Simulation summary

SevenNet-0 (machine-learned potential) run on NbZrBa₂O₆ [P4/mmm] finished: bulk modulus = 149 GPa
DFT-PBEsol run on GaV₃Ta₃Ge [R3] finished: lattice constant a = 7.022 Å, lattice constant c = 8.453 Å, density = 11.56 g/cm³, mean distance to the nearest neighbour = 2.529 Å, shortest distance from V to its first shell of neighbours = 2.459 Å, longest distance from V to its first shell of neighbours = 3.160 Å
PBE+U run on NiMgB₃O₇ [Cmme] finished: volume = 8.5 Å³ per atom
DFT-PBEsol run on CsPbF3 [R3c] finished: lattice constant a = 6.833 Å, density = 6.036 g/cm³ [experimental value: a = 6.85, c = 16.12 Å (neutron powder diffraction); CsPbF3 (Pm-3m): density 6 g/cm³]
PBE+D3(BJ) run on W2MoReS8 [P3m1], at 8 GPa finished: density of states within about 0.4 eV of the Fermi level = 0.232 states/eV per atom
PET-OMAD-S (machine-learned potential) run on VTaZrSi₆ [P2] finished: volume = 14.3 Å³ per atom
DFT-PBEsol run on Cr₂VO₆ [Cmmm] finished: formation energy = -2.17 eV per atom
DFT-PBE run on Pd2CdAl3 [Fmm2] finished: density of states within about 0.2 eV of the Fermi level = 0.404 states/eV per atom
GFN1-xTB (tight binding) run on Ga₂Al₂P₃As [Pm], pressure: 1.5 GPa finished: volume = 21.6 Å³ per atom
DFT (LDA) run on ScAlO3 [R32] (remark: doubtful) finished: mean electron effective mass = 1.78 electron masses
MACE-MPA-0 (machine-learned potential) run on LaLuTa2O8 [P2] finished: formation energy = -3.43 eV per atom
DFT-PBE run on SiTa [I4̄m2] finished: formation energy = 0.15 eV per atom
PBE+D3(BJ) run on CdCl2-type nickelous chloride, (0001) in-plane biaxial strain of -2% (remark: doubtful) finished: mean electron effective mass = 1.57 electron masses
RPBE run on PdCo₃Si₈ [C2/m] (remark: doubtful: it includes the strain energy of another functional's geometry) finished: formation energy = -0.30 eV per atom
DFT-PBE run on SnWSe₂Te₂ [P3m1] finished: density of states within about 0.2 eV of the Fermi level = 0.359 states/eV per atom
rev-vdW-DF2 run on Sn₂Ge₂Se₃Te [Pm], +1.6% [010] uniaxial strain, lateral dimensions fixed finished: mean electron effective mass = 0.29 electron masses
optB88-vdW run on RuSi₂ [Fm3̄m] finished: density of states within about 0.2 eV of the Fermi level = 0.776 states/eV per atom, mean Fermi velocity = 5.376 10⁵ m/s
DFT-r2SCAN run on AlB₄N₅ [R3m] finished: hole mass (harmonic mean over directions) = 0.931 m_e
vdW-DF2 run on HfTaTe4, sheet finished: computed band gap = 0.00 eV
SCAN run on Pt₂ThSi₂ [P4/nmm], (001) in-plane biaxial strain of -3% finished: density of states within about 0.2 eV of the Fermi level = 0.341 states/eV per atom
DFT-PBEsol run on HgAg6Cl8 [Fm-3m] finished: volume = 21.6 Å³ per atom
DFT-r2SCAN run on thorium monosulphide [Fm3̄m] finished: bulk modulus = 124 GPa [experimental value: bulk modulus 145 GPa (static compression)]
DFT-PBEsol run on HgP₄ [P2₁/c] finished: formation energy = 0.03 eV per atom
EAM (force field) run on aluminium [I4/mmm] finished: volume = 16.8 Å³ per atom [experimental value: Al (Fm-3m): volume 16.60 Å³/atom (diffraction)]